Simulation summary

TiTaAl6 [Cmmm], -3% biaxial strain in the (001) plane by LDA -> density of states within about 0.2 eV of the Fermi level 0.308 states/eV per atom
TiNb3Co4 [P4/mmm], biaxially strained by +2% in the (001) plane by PBE -> theoretical band gap 0.00 eV
CuBr [Fm-3m] by optB88-vdW -> elastic constant C44 9.89 GPa, Poisson's ratio (Hill average) 0.384, longitudinal speed of sound in a polycrystal 3.330 km/s, transverse speed of sound in a polycrystal 1.444 km/s, elastic Debye temperature 178.5 K; vs experimental value: CuBr (F-43m): longitudinal speed of sound = 3.33 km/s (single crystal, low temperature, resonant Brillouin scattering), Debye temperature = 207 K (300 K)
Na4Cu3NiF12 [Im-3m] by PBE+U -> formation energy -2.33 eV per atom
ZrO2 [Pca2_1], biaxially strained by +1% in the (100) plane by PBEsol -> longest distance from O to its first shell of neighbours 2.267 Å, strain normal to the (100) plane -0.707 %
GeHfCSn [Pmm2] by PBE -> volume 21.1 Å³ per atom
Ni2Cu3Al3 [C2/m] by EAM (force field) (remark: doubtful: it relaxed to a cell whose proportions differ from the given one's by over 8%; without LO-TO splitting) -> highest zone-center phonon 308 cm⁻¹
YSc2In2N5 [Imm2], -0.5% uniaxial strain along [100] by PBE -> hole mass (harmonic mean over directions) 0.397 m_e, energy relative to the unstrained cell 0.326 meV/atom, uniaxial stress, positive in tension -1.502 GPa
BeBrCl [Ima2], -1% strain applied along the [001] axis by PBE+D3(BJ) -> electron effective mass 0.45 electron masses
CuAlTi2O6 [R3], -2.25% (0001) biaxial strain, out-of-plane dimension fixed by r2SCAN -> energy relative to the unstrained cell 18.00 meV/atom, mean in-plane stress, positive in tension -13.81 GPa
CuZnNI [R3m] by PBE -> density of states within about 0.2 eV of the Fermi level 0.828 states/eV per atom, mean Fermi velocity 2.710 10⁵ m/s
GeSi7 [Pmm2] by GW (G0W0 from PBE) -> theoretical smallest direct gap 1.168 eV
Cd8Se7Te [C2/m] by PET-OMAD-S (machine-learned potential) -> shear modulus (Hill average) 28.84 GPa, Young's modulus (Hill average) 75.03 GPa, Poisson's ratio (Hill average) 0.301, longitudinal speed of sound in a polycrystal 3.765 km/s, transverse speed of sound in a polycrystal 2.010 km/s, elastic Debye temperature 235.2 K
Ge3Si3N8 [P-6], -1.5% uniaxial strain along [1-100] by HSE06 -> theoretical band gap 4.73 eV
LiCa4GaAs4 [Cm], +0.8% uniaxial strain along [001] by HSE06@PBE -> theoretical smallest direct gap 0.807 eV
Ga2AlNP2 [P3m1] by PBEsol -> density 3.896 g/cm³, mean distance to the nearest neighbour 2.157 Å, lattice constant a 3.639 Å, lattice constant c 9.010 Å, mean distance from the Ga site to its first shell of neighbours 2.159 Å
SnHgSeTe [Pmm2], under uniaxial strain of +4.5% in the [010] direction, other dimensions fixed by PBE+D3(BJ) -> theoretical band gap 0.00 eV
ScAlO3 [R32] by SevenNet-l3i5+D3(BJ) (machine-learned potential) -> volume 10.1 Å³ per atom; vs experimental value: ScAlO3 (Pnma): volume = 9.30 Å³/atom (diffraction)
TiV2NbO8 [Cmm2] by PBEsol -> lattice constant a 6.503 Å, lattice constant b 6.554 Å, lattice constant c 5.851 Å, density 4.936 g/cm³, mean distance to the nearest neighbour 1.909 Å, shortest distance from V to its first shell of neighbours 1.852 Å
Zn2SiO4 [Pbam] by r2SCAN -> theoretical smallest direct gap 3.076 eV; vs experimental value: Zn2SiO4 (willemite, R-3): band gap = 5.4 eV
PtCoOSe [R3m] by PET-MAD-S 1.6 (machine-learned potential) -> volume 13.6 Å³ per atom
Ga5AlN6 [P3m1], biaxially strained by -1.5% in the (0001) plane by GFN1-xTB (tight binding) -> volume 12.6 Å³ per atom
Ga2AlSbAs2 [I-4m2] by PBE -> volume 25.7 Å³ per atom
chromite (FeCr2O4), +1% strain applied along the [110] axis by PET-OMat-S (machine-learned potential) -> energy relative to the unstrained cell 0.685 meV/atom, uniaxial stress, positive in tension 1.949 GPa